Calculated properties

Mg-Ni compound Mg5Ni (No. 123)
functional: LDA
density of states N(E) averaged over approximately EF ± 0.2 eV: 0.443 states/eV per atom

niobium arsenide (NbAs2) (No. 12), substitutional Cr on the Nb site (Cr_Nb), 6.25% Cr
functional: PBEsol
remark: doubtful
cell spin magnetic moment: 0.238 μB
maximum atom-resolved spin moment: 0.162 μB

ZrSiTe (P4/nmm)
functional: r2SCAN+D3(BJ)
cell length a: 3.664 Å
lattice constant c: 9.985 Å
ρ: 6.118 g/cc
mean NN distance: 2.775 Å
mean interlayer spacing ⟨d⟩: 9.986 Å
expt.: a = 3.692, c = 9.499 Å (diffraction), density 6.309 g/cm³ (tetragonal, X-ray density from lattice parameters)

sodium magnesium copper fluoride (NaMgCuF6) (No. 149), neutral vacancy on the F sublattice (V_F), 27-atom cell
functional: r2SCAN+rVV10
cell spin magnetic moment: 5 μB
maximum atom-resolved spin moment: 1.219 μB

Mg-Rh-Bi compound MgRh2Bi4 (No. 166), substitutional Pb on the Mg site (Pb_Mg), 1 in 4
functional: HSE06
density of states N(E) averaged over approximately EF ± 0.4 eV: 0.400 states/eV per atom

AlCTa2 MAX phase(10-10) surface (No. 194), 13.3 Å film
functional: HSE06
workfunction: 4.2 eV

thallium zirconium fluoride (Tl2ZrF6) (No. 164), (10-10) slab, 10.5 Å film
functional: r²SCAN
E_vac − E_CBM: 1.9 eV

Pb6Se4SnTe3 (No. 8), neutral Te on the Se site (Te_Se) (site 2 of 4), 42-atom cell, from the pure elements
functional: PBEsol
E_f: 0.4 eV

V2W2CN3 (Fmm2), neutral N vacancy (next to 4 V and 2 W), 24-atom cell
functional: PBEsol+DMFT
largest local d moment surviving at long times in the paramagnet: 0.363 μB
largest instantaneous d-shell moment m_inst: 1.763 μB

nickel rhenium oxide (NiRe2O8) (No. 164)
functional: LDA+U
maximum atom-resolved spin moment: 1.712 μB

hafnium zinc oxide (Hf3ZnO) (No. 63), (110) slab, 9.6 Å film
functional: vdW-DF3-opt1
remark: doubtful: it includes the strain energy of another functional's geometry
surface energy σ: 2.2 J m⁻²

hafnium zirconium vanadium selenide (Hf2ZrV2Se10) (No. 12), substitutional P on the Se site (P_Se) (next to 2 Hf and 1 V), 5% P
functional: r²SCAN
remark: doubtful: the cells may differ in a second way, such as a distortion that only some of them made, so their differences needn't come from the stated change
density of states N(E) averaged over approximately EF ± 0.4 eV: 0.346 states/eV per atom
spin polarisation near the Fermi level: 51.84 %
cell spin magnetic moment: 3.85 μB

cesium selenide (Cs2Se), film, in (010) orientation,, about 10 Å thick, with Rb for the outermost Cs
functional: LDA
E_vac − E_CBM: 1.6 eV

CO4Si (No. 4), substitutional Ga on the C site (Ga_C), 1 in 4
functional: SCAN
remark: doubtful: it includes the strain energy of another functional's geometry
ΔE_sub: -1.3 eV

calcium magnesium selenide (CaMg5Se6) (No. 12), neutral Ca on the Mg site (Ca_Mg) (site 2 of 3), 36-atom cell
functional: HSE06
computed maximum gap around the Fermi energy: 3.192 eV
computed energy gap between occupied and unoccupied states: 3.192 eV

Mo4S4Se6W, substitutional Sb on the Se site (Sb_Se) (site 1 of 6) in a sheet, 1 in 12
functional: HSE06
remark: doubtful: it includes the strain energy of another functional's geometry
ΔE_sub: 2.2 eV

LaMgNO(100) surface (No. 29), 5.7 Å film
functional: HSE06
E_vac − E_VBM: 3.9 eV

Au-Zn-Sn compound Au2Zn3Sn2 (No. 194), substitutional In on the Sn site (In_Sn), 1 in 12
functional: HSE06
ΔE_sub: -0.4 eV

Ru-Ir compound RuIr (No. 141), substitutional Ni on the Ir site (Ni_Ir), 1 in 16
functional: r²SCAN
remark: doubtful
ΔE_sub: 0.5 eV

Co-Pt-Ni compound Co2PtNi3 (No. 38)
functional: PBEsol
lowest optical phonon frequency at Γ (imaginary shown as negative): 92.39 cm⁻¹

CaHf5Al2N2 (P1), close pair
functional: r²SCAN
minimum Ca–Ca separation: 3.205 Å

ordered PbS0.5Se0.5(100) surface (No. 69), 10.6 Å film
functional: r²SCAN
E_vac − E_CBM: 4.2 eV

SrSiO3 (Pm-3m), neutral F interstitial, 40-atom cell, from the pure elements
functional: r²SCAN
E_f: 3.4 eV

cadmium oxide (CdO) (No. 176), (0001) slab, 7.4 Å film
functional: LDA
computed energy band gap: 0.9 eV
expt.: bulk CdO (Fm-3m): optical gap 2.5 eV (direct)